First-principles data

wurtzite GaN (space group P63mc)
functional: LDA
calculated lowest direct band-gap energy E_dir: 2.113 eV
experiment: band gap = 3.5 eV (bulk)

rhombohedral NaLiClBr (space group R3m, No. 160), at 1 GPa
functional: GW (G₀W₀@PBE)
calculated lowest direct band-gap energy E_dir: 7.110 eV

antifluorite dilithium telluride (space group Fm3̄m, No. 225), -4.5% uniaxial strain along [001], other dimensions held
functional: PBE
calculated lowest direct band-gap energy E_dir: 3.351 eV

tetragonal LaCuOSe (lanthanum copper oxyselenide) (space group P4/nmm, No. 129), -2.4% biaxial strain in the (001) plane
functional: GW (G₀W₀@PBE)
calculated lowest direct band-gap energy E_dir: 2.599 eV
experiment: unstrained LaCuOSe (P4/nmm): band gap = 2.8 eV (powder, diffuse reflectance absorption edge)

orthorhombic HfSiO₄ (hafnium(IV) silicate) (space group Cmmm, No. 65), on the lattice of TiSiO4
functional: HSE06
calculated lowest direct band-gap energy E_dir: 3.408 eV

Zn4Ga2O7 (space group P63/mmc), +1.5% uniaxial strain along [11-20]
functional: PBE0@PBE
calculated lowest direct band-gap energy E_dir: 3.546 eV

CsCl-type CsAu (space group Pm-3m), -2.4% uniaxial strain along [001]
functional: HSE06@PBE
calculated lowest direct band-gap energy E_dir: 1.913 eV

trigonal InGa₂ScN₄ (space group P3m1, No. 156)
functional: PBE
calculated lowest direct band-gap energy E_dir: 1.119 eV

trigonal Cd₇HgSe₈ (space group P3m1, No. 156)
functional: HSE06@PBE
calculated lowest direct band-gap energy E_dir: 0.977 eV

Ta3NbO10 (space group Pm)
functional: PBE0@PBE
calculated lowest direct band-gap energy E_dir: 5.024 eV

monoclinic MgZnS₁₀ (space group C2/m, No. 12)
functional: LDA
calculated lowest direct band-gap energy E_dir: 0.877 eV

tetragonal KNaTa₂O₆ (space group P4/mmm, No. 123)
functional: HSE06
calculated lowest direct band-gap energy E_dir: 3.830 eV

rhombohedral Ga₂CS (space group R3m, No. 160)
functional: HSE06
calculated lowest direct band-gap energy E_dir: 2.275 eV

SnSiSSe₃, 2D slab
functional: HSE06
calculated lowest direct band-gap energy E_dir: 1.404 eV

monoclinic CsLuC₂O₆ (space group C2/c, No. 15), -1% uniaxial strain along [100]
functional: HSE06@PBE
calculated lowest direct band-gap energy E_dir: 6.740 eV

tetragonal LiAsCr₄O₈ (space group I4̄m2, No. 119), +0.5% biaxial strain in the (001) plane
functional: PBEsol
calculated lowest direct band-gap energy E_dir: 0.774 eV

hexagonal MoSeTe (space group P6₃mc, No. 186), +1% biaxial strain in the (0001) plane, other dimensions held
functional: GW (G₀W₀@PBE)
calculated lowest direct band-gap energy E_dir: 1.548 eV

orthorhombic KYNiO₃ (space group Imm2, No. 44)
functional: r2SCAN
calculated lowest direct band-gap energy E_dir: 0.796 eV

trigonal Al₂PAs (space group P3m1, No. 156)
functional: HSE03
calculated lowest direct band-gap energy E_dir: 2.416 eV

cubic TiPtSi (space group F4̄3m, No. 216), -0.8% biaxial strain in the (001) plane
functional: r2SCAN
calculated lowest direct band-gap energy E_dir: 2.026 eV

S (space group P3221), -3% uniaxial strain along [1-100]
functional: GW (G₀W₀@PBE)
calculated lowest direct band-gap energy E_dir: 3.136 eV

half-Heusler ZrNiSn (space group F-43m)
functional: TASK
calculated lowest direct band-gap energy E_dir: 1.389 eV
experiment: smallest direct gap = 1.0 eV (half-Heusler, single crystal, optical reflectivity with Kramers-Kronig analysis)

tetragonal LaLuV₂O₈ (space group I4̄m2, No. 119)
functional: HSE06
calculated lowest direct band-gap energy E_dir: 4.487 eV

orthorhombic Ge₂SSe (space group Pmc2₁, No. 26), +1.5% biaxial strain in the (001) plane
functional: LDA
calculated lowest direct band-gap energy E_dir: 0.926 eV
experiment: unstrained Ge2SSe (alloy, Pnma): smallest direct gap = 1.38 eV (polarised absorption and photoreflectance)

Lu2ScAlO6 (space group I4/m), at 9 GPa
functional: PBEsol
calculated lowest direct band-gap energy E_dir: 3.510 eV

tetragonal yttrium oxide chloride (space group P4/nmm, No. 129), +3.38% shear strain between [001] and [100]
functional: GW (G₀W₀@PBE)
calculated lowest direct band-gap energy E_dir: 6.844 eV

trigonal InGa₇P₈ (space group P3m1, No. 156), +1% biaxial strain in the (0001) plane
functional: LDA
calculated lowest direct band-gap energy E_dir: 0.711 eV

BiCl₃ (bismuth(III) chloride), 2D slab
functional: PBE
calculated lowest direct band-gap energy E_dir: 3.472 eV

t-zirconium(IV) oxide, -3.6% biaxial strain in the (110) plane
functional: GW (G₀W₀@PBE)
calculated lowest direct band-gap energy E_dir: 5.228 eV
experiment: ZrO2 (tetragonal, P42/nmc): smallest direct gap = 5.87 eV (film, nanostructure, 5 nm layers in Al2O3 nanolaminate, Al2O3 absorption subtracted, optical transmission and reflection)

GeBi2Te4 (space group R3m)
functional: HSEsol
calculated lowest direct band-gap energy E_dir: 0.544 eV
experiment: GeBi2Te4 (R-3m): band gap = 0.2 eV (0 K)

orthorhombic AgGaSeS (space group I2₁2₁2₁, No. 24), -2% biaxial strain in the (001) plane
functional: LDA
calculated lowest direct band-gap energy E_dir: 0.539 eV
experiment: AgGaSeS (alloy, I-42d): band gap = 2.33 eV (nanostructure, UV-vis absorption edge extrapolation)

4H-SiC (space group P63mc), -4.5% biaxial strain in the (0001) plane
functional: r2SCAN
calculated lowest direct band-gap energy E_dir: 3.522 eV
experiment: unstrained SiC (3C, F-43m): smallest direct gap = 6.0 eV (298 K)